Formula; Symmetry; Functional; Remark; Result; experimental value
orthorhombic NiY2SrO5; Immm, No. 71; r2SCAN+U; -; theoretical E_g^dir 3.07 eV; -
monoclinic TiGeRuO6; P2_1/c, No. 14; r2SCAN; -; volume 10 A^3/atom; -
trigonal InPd8Ni6; P-3, No. 147; r2SCAN; the magnetic order is undecided; "largest atom-resolved magnetic moment 0.87 μ_B; saturation magnetisation μ_0M_s 0.30 T; spin polarization ratio at the Fermi energy (absolute value) 47 %; lowest energy among non-FM spin configurations, referenced to FM 1 meV per magnetic atom"; -
Ti2CN; R-3m; r2SCAN; -; magnetic moment 0.0 Bohr magnetons per atom; -
monoclinic NiBiO2F; Cm, No. 8; r2SCAN+rVV10, at 0 K, by one route; -; spontaneous polarization P_s 103.0 μC/cm²; -
rock-salt PbSe; Fm-3m; r2SCAN+rVV10; -; "elastic shear modulus 31 GPa; Young's modulus 77 GPa"; shear modulus = 25.3 GPa (rock salt, ultrasonic sound velocity), Young's modulus = 64.8 GPa
rhombohedral SrRu2SiBi2; R-3m, No. 166; r2SCAN; -; "D_calc 8.86 g/cm^3; energy above the lowest-energy combination of other phases 398 meV atom⁻¹; atomization energy per atom 4.11 eV per atom; DOS(E_F) 0.72 per eV per atom"; -
orthorhombic ordered In0.4Ga0.6N; Pna2_1, No. 33; r2SCAN; -; "D_calc 6.55 g/cm^3; energy above the lowest-energy combination of other phases 17 meV atom⁻¹; atomization energy per atom 4.14 eV per atom"; -
orthorhombic InLi5O4; Pmmn, No. 59; r2SCAN; -; volume 11 A^3/atom; -
La5Rh3Se2; P-3m1; the RPA on formation and cohesion (on r2SCAN's orbitals); -; RPA-calculated E_form -1.19 eV per atom; -
rutile GeO2; -; HSE06; -; theoretical VBM–CBM gap 3.7 eV; band gap = 4.68 eV (rutile)
rhombohedral PtSi2As4; R-3m, No. 166; r2SCAN+rVV10; -; magnetic moment 0.0 Bohr magnetons per atom; -
orthorhombic AlLa2N3; Pnma, No. 62; r2SCAN; -; theoretical VBM–CBM gap 1.1 eV; -
monoclinic Ru2SnFe2Mg2O12; C2/m, No. 12; r2SCAN; -; "elastic shear modulus 75 GPa; Young's modulus 188 GPa"; -
orthorhombic Sn2BaO5; Pbam, No. 55; r2SCAN; -; volume 15 A^3/atom; -
FeSi2; Fm-3m; r2SCAN; -; "largest atom-resolved magnetic moment 0.93 μ_B; saturation magnetisation μ_0M_s 0.00 T; spin polarization ratio at the Fermi energy (absolute value) 0.00 %; lowest energy among non-FM spin configurations, referenced to FM -14 meV per magnetic atom"; -
monoclinic NiKO2; C2/m, No. 12; r2SCAN; -; "theoretical hydrostatic band-gap deformation potential (∂E_g/∂ ln V) 0.18 eV; hydrostatic pressure coefficient of E_g -6.3 meV per GPa; theoretical direct-gap volume deformation potential a_V 0.14 eV; relative change in magnetic moments Δm/m at ΔV/V = +1% 0.05 %"; -
triclinic Al7Be4BO16; P1, No. 1; r2SCAN; -; theoretical VBM–CBM gap 7.5 eV; -
tetragonal HfY2Si; P4/mbm, No. 127; r2SCAN; -; volume 26 A^3/atom; -
Au4ZrO4; R-3m; r2SCAN; -; theoretical E_g^dir 0.24 eV; -
hexagonal Mn5Ge3; P6_3/mcm, No. 193; r2SCAN; -; magnetic moment 1.9 Bohr magnetons per atom; net moment = 1.62 μB/atom (on a bulk sample)
tetragonal Zn2Fe2Ba2As3P; P4mm, No. 99; r2SCAN; -; "largest atom-resolved magnetic moment 2.77 μ_B; saturation magnetisation μ_0M_s 0.00 T; spin polarization ratio at the Fermi energy (absolute value) 0.00 %; lowest energy among non-FM spin configurations, referenced to FM -360 meV per magnetic atom"; -
monoclinic ScPtTmO5; C2/c, No. 15; r2SCAN; -; volume 12 A^3/atom; -
NiAuNO5; P-1; r2SCAN+rVV10; -; theoretical VBM–CBM gap 0.0 eV; -
MgZnNiPtS4; P1; r2SCAN+rVV10; -; "D_calc 5.68 g/cm^3; energy above the lowest-energy combination of other phases 185 meV atom⁻¹; atomization energy per atom 4.09 eV per atom"; -
monoclinic CoNiNa2O4(1 1 1); P2/m, No. 10; r2SCAN; -; γ_surf 0.8 J m-2; -
rhombohedral Ti4CO2; R-3m, No. 166; r2SCAN+rVV10; -; "D_calc 5.14 g/cm^3; energy above the lowest-energy combination of other phases 32 meV atom⁻¹; atomization energy per atom 6.72 eV per atom; DOS(E_F) 0.36 per eV per atom"; -
monoclinic Ca2BaO3; C2/m, No. 12; r2SCAN; -; E_f -3.0 eV per atom; -
triclinic MoSr2BaSe6; P1, No. 1; r2SCAN; -; "D_calc 5.05 g/cm^3; energy above the lowest-energy combination of other phases 67 meV atom⁻¹; atomization energy per atom 4.24 eV per atom"; -
tetragonal ReTaC; P4/nmm, No. 129; the RPA on the bulk modulus (on r2SCAN's orbitals); -; bulk modulus K calculated within the RPA 345 GPa; -
monoclinic Ba3CS; C2/m, No. 12; r2SCAN; the magnetic order is undecided; magnetic moment 0.1 Bohr magnetons per atom; -
cubic FeCrGe; F-43m, No. 216; r2SCAN; -; volume 15 A^3/atom; -